Q: What does PET-MAD-S 1.6 (machine-learned potential) give for tetragonal N3 Sc2 Y1 in I4/mmm?
A: The lowest ω_opt(Γ) (< 0 if imaginary) is 169.5 cm⁻¹.

Task: estimate the DFT-PBEsol result for orthorhombic Ge1 O4 Zr1 in Cmmm.
Answer: Hill-averaged shear modulus GH 107.7 GPa, aggregate Young's modulus Y (VRH) 277.4 GPa, νH 0.288, polycrystalline longitudinal sound velocity 7.978 km s⁻¹ and speed of sound (shear waves, polycrystal) 4.354 km s⁻¹

Q: What does DFT-PBEsol give for rock-salt GeTe?
A: The cell volume per atom is 26.9 A^3/atom.
In experiments on it, the volume is 27.27 Å³/atom (diffraction).

Task: estimate the PBE+D3 result for monoclinic ordered Sn0.5Ge0.5Si2N4 in Pm (uniaxial strain ε = +1.2% along [100]).
Answer: hole effective mass (harmonic mean over directions) 1.335 m_e

Q: What does DFT-PBEsol give for rhombohedral ordered Mg0.75Zn0.25O in R-3m (ε_biax = -0.75% in the (10-10) plane)?
A: The a is 2.995 Å, the c-axis length is 29.02 Å, the volumetric mass density is 4.494 g/cc, the average nearest-neighbor distance is 2.095 Å, the shortest Zn–neighbor distance in the first coordination shell is 2.121 Å and the longest Zn bond length in the first coordination shell is 2.141 Å.

Task: estimate the DFT-r2SCAN result for hexagonal Mn1 Si1 in P6_3/mmc (initially NiAs-type) (remark: doubtful: it includes the strain energy of another functional's geometry).
Answer: formation energy per atom -0.12 eV atom⁻¹
In experiments on Mn1 Si1 (P213), the formation enthalpy is -14.48 kcal/mol (298 K).

Task: estimate the DFT-PBE result for cubic Fe1 Ni6 Pt1 in Fm-3m (+2% (111) biaxial strain, out-of-plane dimension fixed).
Answer: average DOS within approximately ±0.2 eV of the Fermi level 1.232 states/eV per atom, spin polarisation in the vicinity of the Fermi level -71.24 %, largest local spin magnetic moment μ_spin 3.119 μ_B, strain energy 13.32 meV/atom and mean in-plane normal stress in the tension-positive convention 8.579 GPa

Task: estimate the DFT-PBEsol result for trigonal Se1 Sn1 Te1 Zn1 in P3m1.
Answer: volumetric mass density 5.039 g/cc, average nearest-neighbor distance 2.617 Å, a 4.240 Å, c-axis length 8.269 Å and mean distance between the tin site and the 4 closest atoms 2.987 Å

Q: What does PET-OMat-S (machine-learned potential) give for a two-dimensional (2D) nanosheet of Ga1 S1 (remark: without LO-TO splitting)?
A: The top zone-centre optical mode is 344 cm⁻¹.

Q: What does r²SCAN+rVV10 give for monoclinic ordered Hf0.5Zr0.5C in Cm?
A: The average DOS within approximately ±0.4 eV of the Fermi level is 0.129 states/eV per atom.

Task: estimate the PET-OMAD-S (machine-learned potential) result for rhombohedral La2 S6 W1 in R-3.
Answer: elastic stiffness coefficient c44 11.02 GPa

Task: estimate the DFT (LDA) result for monoclinic Nb1 Si4 Ti1 in C2/m (at the lattice parameters of ZrTiSi4).
Answer: average nearest-neighbor distance 2.511 Å and mean distance between the niobium site and the 10 closest atoms 2.715 Å